Q: What does DFT (LDA) give for niobium(IV) sulfide in R-3m ((0001) biaxial strain, ε = -1%)?
A: The D(E) averaged from about 0.2 eV below to about 0.2 eV above EF is 0.593 states/eV per atom and the average electron speed at the Fermi level is 4.405 10⁵ m/s.

Task: estimate the DFT (LDA) result for Mo3IrRuAl3 in P3m1.
Answer: D(E) averaged from about 0.2 eV below to about 0.2 eV above EF 0.422 states/eV per atom

Q: What does DFT (LDA) give for Mo2RhNi in P4/mmm?
A: The D(E) averaged from about 0.2 eV below to about 0.2 eV above EF is 0.843 states/eV per atom and the average electron speed at the Fermi level is 3.529 10⁵ m/s.

Task: estimate the TPSS result for Sc4AgAl3 in Pmmm.
Answer: D(E) averaged from about 0.2 eV below to about 0.2 eV above EF 0.690 states/eV per atom

Q: What does DFT-PBEsol give for Co2AlSi in Fm-3m ((110) biaxial strain, ε = +1.6%)?
A: The D(E) averaged from about 0.2 eV below to about 0.2 eV above EF is 0.372 states/eV per atom, the average electron speed at the Fermi level is 4.813 10⁵ m/s, the spin polarisation near the Fermi level is 36.17 %, the maximum local spin moment is 0.603 μ_B, the strain energy is 6.699 meV/atom and the average of the two in-plane principal stresses (tension taken as positive) is 6.056 GPa.

Task: estimate the hybrid DFT (HSE06) result for Rh3Zn5 in Cmmm.
Answer: D(E) averaged from about 0.2 eV below to about 0.2 eV above EF 0.208 states/eV per atom

Q: What does HSE12 give for elemental ruthenium in Pm-3n?
A: The D(E) averaged from about 0.2 eV below to about 0.2 eV above EF is 0.490 states/eV per atom.

Q: What does HISS+SOC give for Cu2PtIn in I4/mmm (at the lattice parameters of Rh2PtIn)?
A: The D(E) averaged from about 0.2 eV below to about 0.2 eV above EF is 0.261 states/eV per atom and the average electron speed at the Fermi level is 12.88 10⁵ m/s.

Q: What does BEEF-vdW give for Pd2AgZn in Fm-3m (at 12 GPa)?
A: The D(E) averaged from about 0.2 eV below to about 0.2 eV above EF is 0.190 states/eV per atom and the average electron speed at the Fermi level is 9.382 10⁵ m/s.

Task: estimate the optB86b-vdW result for CuIn in P6/mmm.
Answer: D(E) averaged from about 0.2 eV below to about 0.2 eV above EF 0.344 states/eV per atom

Task: estimate the HISS result for VTi3C4 in Cmmm.
Answer: D(E) averaged from about 0.2 eV below to about 0.2 eV above EF 0.182 states/eV per atom

Task: estimate the DFT (LDA) result for V2CGe MAX phase (under 3 GPa pressure).
Answer: D(E) averaged from about 0.2 eV below to about 0.2 eV above EF 0.627 states/eV per atom

Q: What does BEEF-vdW give for Ca4AlAs in P4/mmm?
A: The D(E) averaged from about 0.2 eV below to about 0.2 eV above EF is 0.438 states/eV per atom.

Task: estimate the hybrid DFT (HSE06) result for B19 TiPt in Pmma (uniaxial [001] strain of +4.5%, laterally clamped).
Answer: D(E) averaged from about 0.2 eV below to about 0.2 eV above EF 0.714 states/eV per atom, average electron speed at the Fermi level 4.317 10⁵ m/s, strain energy 30.48 meV/atom and uniaxial stress σ (positive in tension) 13.04 GPa

Q: What does DFT (r2SCAN) give for MgIrAgAl in F-43m (on the lattice of MgIrRhAl)?
A: The D(E) averaged from about 0.2 eV below to about 0.2 eV above EF is 0.303 states/eV per atom, the average electron speed at the Fermi level is 9.513 10⁵ m/s, the direction-averaged Drude plasma frequency is 7.597 eV and the direction-averaged ρλ is 9.038 10⁻¹⁶ Ω m².

Task: estimate the DFT-PBEsol result for PtCoO2 in R-3m (+3% shear strain between [1-100] and [11-20]).
Answer: D(E) averaged from about 0.2 eV below to about 0.2 eV above EF 0.179 states/eV per atom, average electron speed at the Fermi level 6.070 10⁵ m/s, direction-averaged Drude plasma frequency 4.619 eV, direction-averaged ρλ 20.64 10⁻¹⁶ Ω m², strain energy 2.873 meV/atom and shear stress σs 3.123 GPa

Q: What does DFT-PBEsol give for TiIrCu in I4mm (at the lattice parameters of TiNiCu)?
A: The D(E) averaged from about 0.2 eV below to about 0.2 eV above EF is 0.300 states/eV per atom, the average electron speed at the Fermi level is 2.873 10⁵ m/s, the direction-averaged Drude plasma frequency is 2.508 eV, the Drude ħω_p (ab-plane component) is 2.756 eV, the unscreened plasma frequency along c is 1.916 eV and the direction-averaged ρλ is 33.85 10⁻¹⁶ Ω m².

Task: estimate the DFT (LDA) result for MgH2 in Fm-3m.
Answer: D(E) averaged from about 0.2 eV below to about 0.2 eV above EF 0.087 states/eV per atom and energy relative to the rutile phase 90.66 meV/atom

Q: What does hybrid DFT (HSE06) give for Pt3Si in Pm-3m?
A: The D(E) averaged from about 0.2 eV below to about 0.2 eV above EF is 0.264 states/eV per atom and the average electron speed at the Fermi level is 3.992 10⁵ m/s.

Q: What does DFT-PBEsol give for NbRh2 in Cmmm?
A: The D(E) averaged from about 0.2 eV below to about 0.2 eV above EF is 0.628 states/eV per atom, the shear modulus (VRH average) is 118.5 GPa, the Hill-averaged Young's modulus is 309.4 GPa, the ν_VRH is 0.305, the polycrystalline longitudinal elastic wave velocity vl is 6.123 km/s and the transverse sound velocity vt of the polycrystalline aggregate is 3.242 km/s.

Measurements on Sr2Cr3As2O2 (I4/mmm) find an ordered moment of 3.1 μB (for Cr, 4 K, neutron powder diffraction).
Task: estimate the DFT-PBEsol result for Sr2Cr3As2O2 in I-4m2.
Answer: D(E) averaged from about 0.2 eV below to about 0.2 eV above EF 0.492 states/eV per atom, spin polarisation near the Fermi level 44.29 % and maximum local spin moment 2.701 μ_B

Q: What does WC give for Pd5AuCu2 in I4/mmm?
A: The D(E) averaged from about 0.2 eV below to about 0.2 eV above EF is 0.886 states/eV per atom.

Q: What does DFT (r2SCAN) give for SrZn2SnSi in I4mm (on the lattice of SrZn2GaSi)?
A: The D(E) averaged from about 0.2 eV below to about 0.2 eV above EF is 0.214 states/eV per atom, the direction-averaged Drude plasma frequency is 4.032 eV, the Drude ħω_p (ab-plane component) is 4.489 eV, the unscreened plasma frequency along c is 2.907 eV, the direction-averaged ρλ is 27.53 10⁻¹⁶ Ω m² and the ab-plane ρ × λ is 23.14 10⁻¹⁶ Ω m².

Q: What does DFT (LDA) give for SrCaMg4Ga2Sn2 in Amm2?
A: The D(E) averaged from about 0.2 eV below to about 0.2 eV above EF is 0.296 states/eV per atom.